half-Heusler SnPtHf was studied in B3LYP, where its volume equals 22.0 Å³ per atom. When SnPtHf (F-43m) is measured, the volume is 20.94 Å³/atom (diffraction).

Within AFQMC, KAl3S2O14H6 in R-3m (on the r2SCAN structure) (remark: in a supercell of 26 atoms, carried to the infinite crystal by the RPA) is found to have a volume of 9.3 Å³ per atom. In the lab, it shows a volume of 9.32 Å³/atom (diffraction).